AuCuSn2 in P3m1; PET-OMAD-S (machine-learned potential); second-order elastic constant C44: 35.16 GPa; Poisson's ratio (Voigt–Reuss–Hill average): 0.350
intermetallic MnFeNi in I4mm; MEAM (force field); second-order elastic constant C44: 69.58 GPa; Poisson's ratio (Voigt–Reuss–Hill average): 0.350; vL (polycrystal): 5.412 km s⁻¹; aggregate shear-wave velocity VS: 2.603 km s⁻¹; ΘD (elastic): 383.0 K
Pb8Se3STe4 in R-3m; MACE-MPA-0 (machine-learned potential); second-order elastic constant C44: 31.30 GPa; max. Γ phonon freq. (computed cell): 144.9 cm^-1; energy relative to the composition-weighted average of Pb2SeTe and Pb2STe in their R-3m forms: 0.891 meV/atom; Poisson's ratio (Voigt–Reuss–Hill average): 0.279; vL (polycrystal): 2.996 km s⁻¹; aggregate shear-wave velocity VS: 1.658 km s⁻¹
scandium aluminum gallium oxide Sc2AlGaO6 in R3; SevenNet-0 (machine-learned potential); second-order elastic constant C44: 77.03 GPa; max. Γ phonon freq. (computed cell): 656.0 cm^-1; energy relative to the composition-weighted average of Al3GaO6 and Sc3GaO6 in their R3 forms: 16.94 meV/atom; Poisson's ratio (Voigt–Reuss–Hill average): 0.305; vL (polycrystal): 7.989 km s⁻¹; aggregate shear-wave velocity VS: 4.232 km s⁻¹
titanium tantalum niobium carbide Ti2Ta3Nb2C7 in R3m; MACE-MPA-0 (machine-learned potential); second-order elastic constant C44: 228.3 GPa; Poisson's ratio (Voigt–Reuss–Hill average): 0.242
Ru2CoPtAl4 in P4/mmm; PET-OMat-S (machine-learned potential); second-order elastic constant C44: 104.1 GPa; Poisson's ratio (Voigt–Reuss–Hill average): 0.280; vL (polycrystal): 5.968 km s⁻¹; aggregate shear-wave velocity VS: 3.298 km s⁻¹; ΘD (elastic): 461.2 K
NbPO5 in P4/nmm; r²SCAN; second-order elastic constant C44: 41.85 GPa; Poisson's ratio (Voigt–Reuss–Hill average): 0.267; vL (polycrystal): 6.935 km s⁻¹; aggregate shear-wave velocity VS: 3.911 km s⁻¹; ΘD (elastic): 563.6 K
MgZnGe2O6 in R3; MACE-MPA-0 (machine-learned potential); second-order elastic constant C44: 48.69 GPa; Poisson's ratio (Voigt–Reuss–Hill average): 0.302; vL (polycrystal): 6.895 km s⁻¹; aggregate shear-wave velocity VS: 3.675 km s⁻¹; ΘD (elastic): 563.5 K
GaAlN2 in P3m1; r²SCAN; second-order elastic constant C44: 106.6 GPa; Poisson's ratio (Voigt–Reuss–Hill average): 0.250; vL (polycrystal): 8.798 km s⁻¹; aggregate shear-wave velocity VS: 5.077 km s⁻¹; ΘD (elastic): 757.0 K
yttrium scandium aluminum oxide Y2ScAlO6 in R-3; MACE-MPA-0 (machine-learned potential); second-order elastic constant C44: 58.97 GPa; Poisson's ratio (Voigt–Reuss–Hill average): 0.277; vL (polycrystal): 7.036 km s⁻¹; aggregate shear-wave velocity VS: 3.908 km s⁻¹; ΘD (elastic): 571.0 K
RuIrO4 in P-421m; MACE-MPA-0 (machine-learned potential); second-order elastic constant C44: 96.07 GPa; Poisson's ratio (Voigt–Reuss–Hill average): 0.350
PVO4 in I-4; GGA-PBE; second-order elastic constant C44: 6.19 GPa; maximum spin magnetic moment on a single atom: 1.446 μB; vs observed: PVO4 (Cmcm): ordered moment = 0.8 μB (for V, 2 K, neutron powder diffraction)
hexagonal diamond Si in P63/mmc; Tersoff (force field); second-order elastic constant C44: 55.19 GPa; Poisson's ratio (Voigt–Reuss–Hill average): 0.257; vL (polycrystal): 8.689 km s⁻¹; aggregate shear-wave velocity VS: 4.970 km s⁻¹; ΘD (elastic): 605.7 K; vs observed: Si (Fd-3m): longitudinal speed of sound = 9 km/s (anisotropic), transverse speed of sound = 5.33 km/s; Si (diamond, Fd-3m): Poisson's ratio = 0.22 (single crystal), Debye temperature = 625 K (mean value)
intermetallic Y3Fe2 in P63/m; MACE-MPA-0 (machine-learned potential); second-order elastic constant C44: 24.73 GPa; max. Γ phonon freq. (computed cell): 345.1 cm^-1; Poisson's ratio (Voigt–Reuss–Hill average): 0.328; vL (polycrystal): 4.011 km s⁻¹; aggregate shear-wave velocity VS: 2.030 km s⁻¹; ΘD (elastic): 238.2 K
In2PSb in P3m1; PET-OMAD-S (machine-learned potential); second-order elastic constant C44: 17.12 GPa
intermetallic MnCo6Pt in P4/mmm; PET-OMat-S (machine-learned potential); second-order elastic constant C44: 121.0 GPa; Poisson's ratio (Voigt–Reuss–Hill average): 0.091